{"compound": "Hf2TiSnSe8", "space_group": "C2/m", "method": "PET-OMAD-S (machine-learned potential)", "remark": "doubtful: it includes the strain energy of another functional's geometry", "mixing energy relative to HfSnSe4 and HfTiSe4 in the P-3m1 structure [meV/atom]": 18.19}
{"compound": "InAl5AsSb5", "space_group": "P3m1", "system": "at a pressure of 6 GPa", "method": "PET-OMat-S+D3(BJ) (machine-learned potential)", "atomic volume [Å3/atom]": 26.5}
{"compound": "BaPtN", "space_group": "P42/mmc", "method": "MACE-MPA-0 (machine-learned potential)", "softest optical mode frequency at q = 0 (negative if unstable) [1/cm]": 48.39}
{"compound": "YScAg2", "space_group": "P4/mmm", "system": "in the YScCu2 lattice", "method": "HSEsol", "calculated E_g [eV]": 0.00}
{"compound": "cubic dicalcium silicide", "method": "HSE06", "calculated E_g [eV]": 1.07, "experiment": "Ca2Si (Pnma): band gap = 0.9 eV (298 K)"}
{"compound": "Si3GeTe4I4", "space_group": "P1", "system": "-2.25% biaxial strain in the (010) plane, other dimensions held", "method": "r2SCAN+D3(BJ)", "softest optical mode frequency at q = 0 (negative if unstable) [1/cm]": 31.56}
{"compound": "BAl3Sb4", "space_group": "R3m", "system": "at a pressure of 1 GPa", "method": "PBEsol", "atomic volume [Å3/atom]": 25.9}
{"compound": "HfTaW4", "space_group": "Cmmm", "method": "r²SCAN", "electron-phonon coupling parameter": 0.310, "electron mean free path at 300 K [nm]": 12.11}
{"compound": "Ba3Sr3P3ICl2", "space_group": "Cm", "system": "(001) in-plane biaxial strain of -1.2%", "method": "PBEsol", "softest optical mode frequency at q = 0 (negative if unstable) [1/cm]": 58.99}
{"compound": "Sn3GeO8", "space_group": "C2/m", "method": "PET-OMat-S (machine-learned potential)", "lattice thermal conductivity (κ_xx + κ_yy + κ_zz)/3 at 300 K [W/(m K)]": 20.16, "mean κ_lat of the monoisotopic crystal at T = 300 K [W/(m K)]": 20.82}
{"compound": "Cu3Sn", "space_group": "P6_3/mmc", "system": "(0001) in-plane biaxial strain of -2%", "method": "r2SCAN+SOC", "remark": "doubtful", "electronic DOS in a window of about ±0.2 eV centered on the Fermi energy [states/eV per atom]": 0.286, "total energy per atom referenced to zero strain [meV/atom]": 6.185}
{"compound": "SrRh2As2", "space_group": "I4/mmm", "method": "HSE06", "electronic DOS in a window of about ±0.2 eV centered on the Fermi energy [states/eV per atom]": 0.365}
{"compound": "YFe2Zn", "space_group": "R3m", "method": "PBEsol", "bulk modulus K [GPa]": 104}
{"compound": "Cd3HgS3Te", "space_group": "P3m1", "method": "Stillinger-Weber (force field)", "atomic volume [Å3/atom]": 26.9}
{"compound": "Ga3AlN2As2", "space_group": "Cm", "method": "LDA", "formation energy from the elements [eV atom⁻¹]": -0.35}
{"compound": "CsCaP", "space_group": "P4/nmm", "system": "at a pressure of 4 GPa", "method": "r²SCAN", "softest optical mode frequency at q = 0 (negative if unstable) [1/cm]": 61.30, "⟨ε_∞⟩": 5.496, "long-wavelength index of refraction (isotropic average)": 2.344}
{"compound": "Zr3C2", "space_group": "R3m", "method": "PBEsol", "remark": "without LO-TO splitting", "highest optical phonon frequency at Γ [1/cm]": 593}
{"compound": "AuAlS2", "space_group": "P3m1", "method": "r²SCAN", "calculated minimum direct band gap [eV]": 1.828}
{"compound": "In3AlP2Sb2", "space_group": "Cmm2", "method": "evGW0@r2SCAN", "calculated minimum direct band gap [eV]": 0.679}
{"compound": "Rh2O3(II)-type indium(III) oxide", "method": "LDA", "calculated minimum direct band gap [eV]": 0.913, "experiment": "In2O3 (bixbyite, Ia-3): optical gap = 3.71 eV"}
{"compound": "AgZnAsO4", "space_group": "I-4", "system": "(001) in-plane biaxial strain of +1.5%", "method": "r²SCAN", "unit-cell parameter a [Å]": 5.123, "unit-cell parameter c [Å]": 7.741, "D_calc [g/cm^3]": 5.103, "average nearest-neighbor distance [Å]": 1.835, "strain perpendicular to the (001) plane [%]": -3.331}
{"compound": "Ca2PdAgP2", "space_group": "P-6m2", "method": "PBEsol", "remark": "doubtful: two programs disagree under PBEsol", "intraband plasma frequency ω_p (E ∥ c) [eV]": 0.300, "bulk resistivity × MFP, c direction [10⁻¹⁶ Ω m²]": 1175}
{"compound": "W3Ru", "space_group": "Immm", "system": "in the V3Ru lattice", "method": "HSE06", "remark": "without LO-TO splitting", "highest optical phonon frequency at Γ [1/cm]": 294}
{"compound": "indium(III) sulfide (In2S3)", "space_group": "C2/m", "method": "HSE06+D3(BJ)", "remark": "without LO-TO splitting", "highest optical phonon frequency at Γ [1/cm]": 385, "experiment": "In2S3 (tetragonal defect spinel, I41/amd): highest zone-centre phonon = 367 cm⁻¹ (Raman scattering)"}